MACE-MPA-0 (machine-learned potential) run on Au2CdSiSe3Te in Cm (remark: without LO-TO splitting) finished: highest phonon wavenumber at q = 0 (without LO–TO splitting) = 349 1/cm
PET-MAD-S 1.6 (machine-learned potential) run on BeAg2GeS4 in I-42m, on the lattice of BeAg2SnS4 finished: isotropic shear modulus μ (Hill approximation) = 25.81 GPa, Young's modulus (Voigt–Reuss–Hill average) = 66.01 GPa, C11 = 67.93 GPa, C12 = 36.55 GPa, C13 = 38.51 GPa, C33 = 89.51 GPa
DFT-HSE06 run on Cd5OTe4 in I-4m2, -1.2% uniaxial strain along [001] finished: calculated E_g (direct) = 1.302 eV
SOGGA11 run on MoWSb3 in Cm, at 4 GPa finished: electronic DOS in a window of about ±0.2 eV centered on the Fermi energy = 0.434 states/eV per atom
DFT-HSE06 run on URhSn in P-62m finished: electronic DOS in a window of about ±0.2 eV centered on the Fermi energy = 0.248 states/eV per atom, spin polarization around the Fermi energy = 37.02 %, maximum spin magnetic moment on a single atom = 1.985 μB [expt.: ordered moment = 2.1 μB (for U, by neutron scattering)]
r²SCAN+D3(BJ) run on YbBr2 in P-3m1 (remark: doubtful: two programs disagree under rVV10) finished: directionally averaged hole effective mass (harmonic mean) = 7.780 mₑ
MACE-MPA-0 (machine-learned potential) run on Sn7S5SeTe in R3m finished: softest optical mode frequency at q = 0 (negative if unstable) = -45.21 1/cm
optB88-vdW run on Ta2Fe3Al in P4/mmm (remark: doubtful: it includes the strain energy of another functional's geometry) finished: enthalpy of formation = -0.28 eV per atom
PET-OMat-S (machine-learned potential) run on Co5Ni3 in Cmmm, +2.25% uniaxial strain along [100] finished: elastic strain energy = 2.326 meV per atom, applied uniaxial stress (σ > 0 for tension) = 3.180 GPa
MACE-MPA-0 (machine-learned potential) run on Cu5CoPd3Pt in Pmm2 finished: softest optical mode frequency at q = 0 (negative if unstable) = 48.71 1/cm
DFT-HSE06 run on Mg2Sc2O5 in P63/mmc finished: electron effective mass m* = 0.77 mₑ
PBEsol+SOC run on PtNi3O6 in R3 (remark: not the ground state) finished: net magnetization = 0.38 μ_B/atom
rSCAN run on K2Ag2TiSe4 in C222 finished: strong-absorption onset (α = 10 μm⁻¹) = 2.318 eV, power reflection coefficient at 589 nm = 25.19 %, refractive index at a wavelength of 589 nm = 3.002, extinction coefficient at 589 nm = 0.189, refractive index at a wavelength of 193 nm = 2.016, extinction coefficient at 193 nm = 1.083
DFT-PBEsol run on HgCd6S3Se4 in R3m (remark: doubtful) finished: electronic DOS in a window of about ±0.4 eV centered on the Fermi energy = 0.310 states/eV per atom
r²SCAN+D3(BJ) run on P in R-3m, started as C2/m finished: average volume per atom = 17.8 Å³ per atom [expt.: P (Cmce): volume = 19.03 Å³/atom (293 K, diffraction)]
DFT-r2SCAN run on BaSr3Zr4O12 in P-42m, +0.5% biaxial strain in the (001) plane finished: average volume per atom = 14.3 Å³ per atom